Ir, under biaxial strain of +0.8% in the (111) plane by LDA → density of states N(E) averaged over approximately EF ± 0.2 eV 0.956 states/eV per atom, mean magnitude of the group velocity on the Fermi surface 7.636 10⁵ m/s, free-carrier plasma energy averaged over all directions 10.53 eV, intraband plasma frequency ωp (E ∥ ab) 10.53 eV, ωp ∥ c 10.54 eV, bulk resistivity × MFP, directional mean 3.726 10⁻¹⁶ Ω m²; vs measured: Ir (Fm-3m): product of resistivity and mean free path = 3.8 10⁻¹⁶ Ω m² (film, 295 K, by Fuchs' model, Fuchs-Sondheimer fit of resistivity against thickness)
RhTa in Cmcm, orthorhombic by BEEF-vdW → heat of formation -0.42 eV per atom
WCa3O6 in P2_1/c, monoclinic, under biaxial strain of +1.2% in the (100) plane by HSE06 → cell volume per atom 13.1 Å³ per atom; vs measured: unstrained WCa3O6 (P21/c): volume = 12.91 Å³/atom (diffraction)
Ga3CuAs2Se2 in P-4m2, tetragonal by PBEsol → cell volume per atom 22.2 Å³ per atom
SiSe2 in Cc, monoclinic by HSE06@PBE → computed smallest direct gap 2.924 eV
LaPtSn in P-6m2, -3.6% biaxial strain in the (11-20) plane by r2SCAN → out-of-plane strain ε⊥ for the (11-20) orientation 3.978 %
TiZn6O8 in Fm-3m, cubic by r2SCAN → electron effective mass 0.27 m₀
BiAu2In in Pm, monoclinic, pressure: 8 GPa by PBEsol → cell volume per atom 20.7 Å³ per atom
PdPtRhSc in Pmmm, orthorhombic by optB88-vdW → density of states N(E) averaged over approximately EF ± 0.2 eV 1.064 states/eV per atom, mean magnitude of the group velocity on the Fermi surface 3.418 10⁵ m/s
Ga5In2P7 in I-4m2, tetragonal by PBEsol → heat of formation -0.33 eV per atom
BaTiNb2O8 in P-3m1 by MS0 → electron effective mass 1.18 m₀
TiTa2GeSi5 in C2, monoclinic by PET-OMat-S (machine-learned potential) (remark: without LO-TO splitting) → highest optical phonon frequency at Γ 380 cm⁻¹
CdAg2SiTe4 in I-42m, tetragonal by DD-RSH-CAM → computed smallest direct gap 1.174 eV
InLuSe2 in R3m, rhombohedral, under biaxial strain of +0.5% in the (0001) plane by r2SCAN → cell volume per atom 27.8 Å³ per atom
Zr3SSe3Te2 in P3m1 by rVV10 → density of states N(E) averaged over approximately EF ± 0.2 eV 0.256 states/eV per atom, Hill shear modulus 19.47 GPa, VRH Young's modulus 48.77 GPa, c11 88.24 GPa, c12 20.63 GPa, c13 14.03 GPa
Ga6BAs7 in R3m, rhombohedral, in the unit cell of Al6BAs7 by PBEsol → lowest ω_opt(Γ) (< 0 if imaginary) 35.88 cm⁻¹
Ga2Mg2PN in Imma, orthorhombic by PET-OMAD-S (machine-learned potential) (remark: doubtful: the cell and its end members may not have kept one structure) → E_mix (ref. MgGaN and MgGaP, both P4/nmm) 123.0 meV per atom
Co2NbZr2 in Immm, orthorhombic, under biaxial strain of +3.6% in the (001) plane by PBEsol → density of states N(E) averaged over approximately EF ± 0.2 eV 0.885 states/eV per atom, total energy per atom referenced to zero strain 35.69 meV per atom, mean biaxial stress (tension positive) 9.366 GPa
Ag3Ti2Hf in P4/mmm, tetragonal by r2SCAN → lowest ω_opt(Γ) (< 0 if imaginary) 62.53 cm⁻¹
HgCN2 in P21/c by r2SCAN+rVV10 → heat of formation 0.40 eV per atom; vs measured: HgCN2 (phase not stated): formation enthalpy = 276 kJ/mol (298 K)
Al2WTi3 in P-3m1, trigonal by r2SCAN → lowest ω_opt(Γ) (< 0 if imaginary) 140.5 cm⁻¹
InNaTe2 in P-4m2, tetragonal by HSE06 → cell volume per atom 38.3 Å³ per atom; vs measured: InNaTe2 (I4/mcm): volume = 31.53 Å³/atom (diffraction)
HfZnO3 in Pnma, orthorhombic by PBEsol (remark: doubtful: two programs disagree under PBEsol; without LO-TO splitting) → highest optical phonon frequency at Γ 737 cm⁻¹
VTi2WC4 in R3m, rhombohedral by MACE-MPA-0 (machine-learned potential) → cell volume per atom 9.9 Å³ per atom